When Al1 Ge1 (#65) is calculated with LDA, the volume is 17.0 Å³ per atom.
As measured, NiF2 (P42/mnm) has a volume of 11.11 Å³/atom (diffraction). When rutile-type NiF2 is calculated with LDA+U, the volume is 10.5 Å³ per atom.
We ran PET-OMat-S (machine-learned potential) on the sodium silver oxide NaAgO2 (#12) and found that its volume is 13.7 Å³ per atom.
We ran LDA on Co7 Ge2 Si2 (#156) (ε_biax = -1% in the (10-10) plane) and found that its volume is 11.0 Å³ per atom.
When the tungsten molybdenum telluride WMoTe4 (#11) (under uniaxial strain of -3.6% in the [010] direction) is calculated with r²SCAN+D3(BJ), the volume is 25.7 Å³ per atom.
In experiments on NiO (Fm-3m), the volume is 9.11 Å³/atom (diffraction). We ran PBE on NiO (F-43m) (remark: doubtful) and found that its volume is 11.3 Å³ per atom.
When GaAlBN3 (P3m1) is calculated with MACE-MPA-0 (machine-learned potential), the volume is 9.4 Å³ per atom.
When Ca4SiIBr3 (P-43m) is calculated with PET-OMat-S (machine-learned potential), the volume is 38.4 Å³ per atom.
We ran PBEsol on the chromium titanium niobium nitride CrTiNbN3 (#156) (ε_biax = -3% in the (0001) plane) and found that its volume is 9.1 Å³ per atom.
We ran PBEsol on Ni8GeSi3 (Pm) (-3.6% uniaxial strain along [001]) and found that its volume is 10.7 Å³ per atom.
We ran CHGNet 0.3.0 (machine-learned potential) on L10 FePd (remark: doubtful: it relaxed to a cell whose proportions differ from the given one's by over 8%) and found that its volume is 13.9 Å³ per atom.
When unstrained CoSi2 (Fm-3m) is measured, the volume is 12.87 Å³/atom (diffraction). We ran GFN1-xTB (tight binding) on CaF2-type CoSi2 (under uniaxial strain of +2% in the [111] direction) and found that its volume is 13.8 Å³ per atom.
As measured, SrSnO3 (Pnma) has a volume of 13.07 Å³/atom (diffraction). We ran PBEsol on cubic SrSnO3 (Pm-3m) and found that its volume is 13.3 Å³ per atom.
When BaIrAgIn2 intermetallic (#107) (under uniaxial strain of -1% in the [110] direction) is calculated with PET-MAD-S 1.6 (machine-learned potential), the volume is 25.0 Å³ per atom.
We ran MACE-MPA-0 (machine-learned potential) on the yttrium scandium indium nitride YSc6InN8 (#25) and found that its volume is 12.1 Å³ per atom.
Experimentally, Sb (R-3m) has a volume of 29.96 Å³/atom (4 K, diffraction). We ran RPBE on Sb (Im-3m) and found that its volume is 27.7 Å³ per atom.
As measured, unstrained GeO2 (P42/mnm) has a volume of 9.26 Å³/atom (diffraction). We ran rigid-ion Morse (force field) on argutite (GeO2) (ε_biax = -1.2% in the (001) plane) and found that its volume is 9.3 Å³ per atom.
When Mo4 S5 Se3 (#156) (ε_biax = +1.2% in the (0001) plane) is calculated with GFN1-xTB (tight binding) (remark: doubtful: it relaxed to a cell whose proportions differ from the given one's by over 8%), the volume is 19.1 Å³ per atom.
We ran PBE on Ag2TaNbO6 (R3) and found that its volume is 12.5 Å³ per atom.
We ran EAM (force field) on Ti2TaNi2Al11 intermetallic (#99) (ε_biax = +2% in the (100) plane) and found that its volume is 16.2 Å³ per atom.
When Fe5Co3PtNi (Amm2) (+2% biaxial strain in the (001) plane) is calculated with PET-OMat-S (machine-learned potential), the volume is 11.9 Å³ per atom.
We ran MACE-MPA-0 (machine-learned potential) on the gallium aluminum antimonide Ga5AlSb6 (#156) (under 3 GPa) and found that its volume is 28.3 Å³ per atom.
In experiments on unstrained Cs2TiF6 (P-3m1), the volume is 18.59 Å³/atom (295 K, diffraction). When the cesium titanium fluoride Cs2TiF6 (#164) (ε_biax = +1.5% in the (0001) plane) is calculated with PBEsol, the volume is 18.5 Å³ per atom.
When MoCo2NiSi8 (R3m) is calculated with GFN1-xTB (tight binding) (remark: doubtful: it relaxed to a cell whose proportions differ from the given one's by over 8%), the volume is 15.8 Å³ per atom.